First-principles data

crystal, symmetry, system, method, remark, result, expt.
Ca2Nb2O7, Fd-3m, "Y substituting for Ca, 1 in 8", DFT (r2SCAN), -, lattice constant a 10.43 Å; average bond length at the dopant site (2 nearest neighbors) 2.188 Å; change in average atomic volume -0.112 %, -
TaCuGa2, P4/mmm, "Mo substituting for Ta, 1 in 8", DFT (r2SCAN), -, lattice constant a 3.923 Å; unit cell dimension c 3.765 Å; average bond length at the dopant site (12 nearest neighbors) 2.730 Å; change in average atomic volume -0.482 %, -
GdFeSi, P4/nmm, -, DFT (PBEsol), -, lattice constant a 3.996 Å; unit cell dimension c 6.538 Å; mass per unit volume 7.671 g/cm³; average nearest-neighbour interatomic distance 2.494 Å; average distance d_avg from Fe to the 4 nearest atoms 2.304 Å, "a = 4.007, c = 6.806 Å (polycrystal, powder X-ray diffraction)"
AsCrPt5, P4/mmm, "Al substituting for Pt (12-fold site), site fraction 1/20", DFT (PBEsol), -, lattice constant a 3.900 Å; unit cell dimension c 7.136 Å; average bond length at the dopant site (12 nearest neighbors) 2.716 Å; change in average atomic volume 0.382 %, -
Ti2Ag, I4/mmm, "Cu substituting for Ag, 1 in 9", DFT (r2SCAN), -, lattice constant a 2.938 Å; unit cell dimension c 11.74 Å; average bond length at the dopant site (12 nearest neighbors) 2.878 Å; change in average atomic volume -1.139 %, -
GaAl2Sb3, P2, "In substituting for Ga, 1 in 4", DFT (r2SCAN), -, lattice constant a 6.202 Å; length of lattice vector b 6.201 Å; unit cell dimension c 9.785 Å; average bond length at the dopant site (4 nearest neighbors) 2.797 Å; change in average atomic volume 1.639 %, -
BeMgTe4Zn2, P3m1, "Sb substituting for Zn (site 1 of 2), site fraction 1/8", DFT (r2SCAN), -, lattice constant a 4.306 Å; unit cell dimension c 14.52 Å; average bond length at the dopant site (4 nearest neighbors) 3.003 Å; change in average atomic volume 2.792 %, -
Al3As4In4Sb3, Cm, "Sn substituting for Al (next to 3 As and 1 Sb), site fraction 1/9", DFT (r2SCAN), -, lattice constant a 7.550 Å; length of lattice vector b 4.359 Å; unit cell dimension c 24.97 Å; change in average atomic volume 1.315 %, -
I5Nb, P21/c, "Zr substituting for Nb, Zr doping level: 12.5%", r2SCAN+D3(BJ), -, lattice constant a 10.73 Å; length of lattice vector b 6.412 Å; unit cell dimension c 14.16 Å; average bond length at the dopant site (6 nearest neighbors) 2.865 Å; change in average atomic volume -0.874 %, -
Ba2Br2Cu3O4, Fmmm, -, DFT (PBEsol), -, lattice constant a 7.767 Å; length of lattice vector b 7.772 Å; unit cell dimension c 14.68 Å, -
Ba2FeNbO6, P4/mmm, "Ta substituting for Nb, site fraction 1/4", DFT (PBEsol), not the ground state, lattice constant a 3.985 Å; unit cell dimension c 8.219 Å; average bond length at the dopant site (6 nearest neighbors) 1.983 Å; change in average atomic volume 0.222 %, -
Cu4Sn2Sr, I4/mcm, "Ca substituting for Sr, site fraction 1/4", DFT (PBEsol), -, lattice constant a 8.037 Å; unit cell dimension c 7.762 Å; average bond length at the dopant site (18 nearest neighbors) 3.433 Å; change in average atomic volume -0.818 %, -